Simulation summary

Compound; Symmetry; Case; lab value; Functional; Energy of formation [eV per atom]
Cu3GeO5; P2/m; -; -; DFT-r2SCAN; -1.07
Zr3CoZn; P4/mmm, #123; -; -; DFT-r2SCAN; -0.24
Nb5CuB3; C2/m, #12; -; -; DFT-r2SCAN; -0.55
ScMnB4; Pbam, #55; -; -; DFT-r2SCAN; -0.71
Zn2O; Cmc21; -; -; DFT-r2SCAN; -1.05
MoO(PO4); P4/n, #85; -; -; r2SCAN+U; -2.25
α-quartz GeO2; -; -; formation enthalpy = -550 kJ/mol (298 K, thermochemical tables); r2SCAN+rVV10; -1.80
VAu5BeSb3; Pmma, #51; -; -; r2SCAN+rVV10; 0.02
ZrCrGe2; C2/c, #15; treated as non-magnetic; -; DFT-r2SCAN; -0.30
LuNbO3; Pbcm; -; -; r2SCAN+rVV10; -3.35
AuSbTe3; P-3m1, #164; -; -; r2SCAN+rVV10; -0.07
beta-berlinite (AlPO4); -; -; AlPO4 (berlinite, P3121): formation enthalpy = -1733.9 kJ/mol, or -2.9951 eV/atom (single crystal, 298 K); DFT-r2SCAN; -2.85